First-principles data

When PdSeS in No. 29 (-1.5% uniaxial deformation along [010]) is calculated with rev-vdW-DF2, the calculated band gap is 0.00 eV. In the lab, unstrained PdSeS (alloy, Pbca) shows a band gap of 0.65 eV.
We ran DFT (r2SCAN) on RhRu2 in No. 63 (-3% equibiaxial strain in (100)) and found that its calculated band gap is 0.00 eV.
When ZrHfO4 in No. 115 (+1% equibiaxial strain in (001)) is calculated with HSE06@PBE, the calculated band gap is 6.11 eV.
When BaSrHfTiO6 in Pmm2 is calculated with GW (G₀W₀@PBE), the calculated band gap is 4.27 eV.
When Pb2ZrGeO6 in Amm2 (-3.6% biaxial strain in the (100) plane, other dimensions held) is calculated with hybrid DFT (HSE06), the calculated band gap is 3.62 eV.
We ran DFT (PBE) on Sn3GeSi6 in No. 160 and found that its calculated band gap is 0.00 eV.
When Zn2MnLa in No. 123 ((001)-plane biaxial strain: -2.25%, cell clamped out of plane) is calculated with DFT (PBEsol), the calculated band gap is 0.00 eV.
We ran PBE+D3(BJ) on Zr2Se3Te in No. 8 (+1% equibiaxial strain in (100)) and found that its calculated band gap is 0.00 eV.
When WReSnNbS8 in No. 25 is calculated with DFT (LDA), the calculated band gap is 0.00 eV.
When VMoSSe3 in No. 156 (+2% equibiaxial strain in (0001)) is calculated with DFT (PBEsol), the calculated band gap is 0.00 eV.
We ran HSE06@PBE on In2PAs in P-4m2 and found that its calculated band gap is 0.77 eV.
When SnMgAs2 in No. 160 is calculated with HSEsol, the calculated band gap is 0.00 eV.
We ran DFT (r2SCAN) on Ge3Si5 in No. 35 (-1.6% uniaxial deformation along [010]) and found that its calculated band gap is 0.44 eV.
We ran PBE0 on GaInAs2 in No. 156 and found that its calculated band gap is 1.14 eV. Experimentally, Ga0.5In0.5As (alloy) has a band gap of 0.8 eV (polycrystal, 100 K, direct, n = 5e16 to 2.5e18 cm-3, photoconductivity).
We ran HSE06+D3(BJ)-ATM on ZnCdMg2O4 in No. 12 (+1% equibiaxial strain in (100)) and found that its calculated band gap is 2.31 eV.
When MgSnO2 in P4mm is calculated with DFT (PBE), the calculated band gap is 1.46 eV.
We ran revPBE on In2Al3BN6 in P3m1 and found that its calculated band gap is 0.27 eV.
We ran GW (G₀W₀@PBE) on 3R-MoSSe in R3m (-3% biaxial strain in the (0001) plane) and found that its calculated band gap is 1.12 eV. Experimentally, MoSSe (P3m1) has an optical gap of 1.68 eV (film, 1 layer, photoluminescence).
When Pt2S3Se in P3m1 is calculated with DFT (PBEsol), the calculated band gap is 0.00 eV.
We ran DFT (r2SCAN) on FePI in No. 31 (+1% uniaxial deformation along [010]) and found that its calculated band gap is 0.58 eV.
When ZrSi3O8 in No. 143 (-0.8% uniaxial deformation along [0001]) is calculated with HSE06@PBE, the calculated band gap is 6.89 eV.
When Al2InP2N in No. 156 is calculated with DFT (PBEsol), the calculated band gap is 0.00 eV.
When SnSi6C7 in No. 160 (+2% equibiaxial strain in (0001)) is calculated with DFT (PBEsol), the calculated band gap is 0.77 eV.
When Zr3Ta3Sb2 in No. 25 (at the lattice parameters of Ta3Nb3Sb2) is calculated with WC, the calculated band gap is 0.00 eV.